[DFT (LDA)] HfCu6Ga (P4/mmm): DOS near E_F (about ±0.2 eV) = 0.514 states/eV per atom
[r2SCAN+SOC] orthorhombic La₂MnCoSi₆ (#38), (001) plane strained biaxially by -2.25%, remaining dimensions unchanged: DOS near E_F (about ±0.2 eV) = 0.399 states/eV per atom, elastic strain energy = 14.98 meV per atom, mean in-plane stress (negative in compression) = -6.533 GPa
[TPSS] hcp nickel: DOS near E_F (about ±0.2 eV) = 1.958 states/eV per atom, spin polarization P close to the Fermi level = -83.52 %, maximum local spin moment = 0.646 μB [expt.: Ni (Fm-3m): ordered moment 0.62 μB (for Ni, neutron scattering)]
[rVV10] orthorhombic NbZr₃ (#25), same cell size and shape as HfZr₃: DOS near E_F (about ±0.2 eV) = 1.551 states/eV per atom, average Fermi velocity = 3.162 10⁵ m/s
[DFT (LDA)] tetragonal AgNi₂VS₄ (#111), -1.2% uniaxial deformation along [110]: DOS near E_F (about ±0.2 eV) = 0.788 states/eV per atom, spin polarization P close to the Fermi level = -52.50 %, maximum local spin moment = 0.537 μB
[hybrid DFT (HSE06)] BaRh2GeP (I4mm): DOS near E_F (about ±0.2 eV) = 0.313 states/eV per atom
[DFT (LDA)] tetragonal FeRh₃Al₂ (#123): DOS near E_F (about ±0.2 eV) = 0.546 states/eV per atom, spin polarization P close to the Fermi level = -64.21 %, maximum local spin moment = 3.025 μB
[r2SCAN+rVV10] hexagonal YZrNi₄Ga₂ (#187): DOS near E_F (about ±0.2 eV) = 0.643 states/eV per atom
[r2SCAN+rVV10] CdPd2Cu (Fm-3m): DOS near E_F (about ±0.2 eV) = 0.213 states/eV per atom, average Fermi velocity = 8.817 10⁵ m/s
[mBEEF] tetragonal ZrNbRe₂ (#123), sheared by +3.38% between the [100] and [001] axes: DOS near E_F (about ±0.2 eV) = 0.564 states/eV per atom, average Fermi velocity = 5.593 10⁵ m/s, elastic strain energy = 5.728 meV per atom, stress in shear = 3.358 GPa
[AM05] hexagonal Ni₂GaSi (#194), same cell size and shape as Ni₂GaAl: DOS near E_F (about ±0.2 eV) = 0.310 states/eV per atom
[DFT (PBEsol)] tetragonal Pd₅ZnAs (#123): DOS near E_F (about ±0.2 eV) = 0.414 states/eV per atom, Hill-averaged shear modulus G_H = 61.36 GPa, Young's modulus E in the Hill approximation = 164.9 GPa, single-crystal elastic constant C11 = 234.9 GPa, single-crystal elastic constant C12 = 145.4 GPa, single-crystal elastic constant C13 = 148.8 GPa
[DFT (r2SCAN)] orthorhombic Cu₂SnTe₃ (#44): DOS near E_F (about ±0.2 eV) = 0.092 states/eV per atom
[DFT (PBEsol)] tetragonal LuScZnIn (#139): DOS near E_F (about ±0.2 eV) = 0.710 states/eV per atom
[DFT (r2SCAN)] monoclinic PdAuO₂ (#12): DOS near E_F (about ±0.2 eV) = 0.178 states/eV per atom
[hybrid DFT (HSE06)] tetragonal HfTiZnCu (#99): DOS near E_F (about ±0.2 eV) = 0.261 states/eV per atom, average Fermi velocity = 6.073 10⁵ m/s
[r2SCAN+rVV10] C38-type manganese aluminum germanide, (110) plane strained biaxially by -2%: DOS near E_F (about ±0.2 eV) = 0.313 states/eV per atom, spin polarization P close to the Fermi level = 41.58 %, maximum local spin moment = 2.462 μB, elastic strain energy = 11.82 meV per atom, mean in-plane stress (negative in compression) = -6.634 GPa [expt.: unstrained MnAlGe (Cu2Sb type, P4/nmm): ordered moment 1.7 μB (for Mn, M(I) site)]
[DFT (PBEsol)] tetragonal Sc₃CoIn₂ (#123): DOS near E_F (about ±0.2 eV) = 0.529 states/eV per atom, spin polarization P close to the Fermi level = -2.66 %, maximum local spin moment = 0.838 μB
[DFT (PBEsol)] Mo2IrNi (Pmmm): DOS near E_F (about ±0.2 eV) = 0.755 states/eV per atom, average Fermi velocity = 3.767 10⁵ m/s, Hill-averaged shear modulus G_H = 141.9 GPa, Young's modulus E in the Hill approximation = 367.4 GPa, directionally averaged bare plasma frequency = 5.623 eV, ρ_0λ averaged over transport directions = 8.536 10⁻¹⁶ Ω m²
[WC] orthorhombic ZnSn₅ (#65): DOS near E_F (about ±0.2 eV) = 0.522 states/eV per atom
[DFT (PBEsol)] tetragonal AgCuZnGeTe₄ (#82), (001) plane strained biaxially by -1.5%: DOS near E_F (about ±0.2 eV) = 0.118 states/eV per atom, elastic strain energy = 2.164 meV per atom, mean in-plane stress (negative in compression) = -0.848 GPa
[rSCAN] cubic AuBiIn (#216): DOS near E_F (about ±0.2 eV) = 0.582 states/eV per atom, average Fermi velocity = 8.343 10⁵ m/s
[OFR2] IrO2 (P42/mnm): DOS near E_F (about ±0.2 eV) = 0.498 states/eV per atom
[DFT (r2SCAN)] tetragonal Ta₂V (#129): DOS near E_F (about ±0.2 eV) = 1.395 states/eV per atom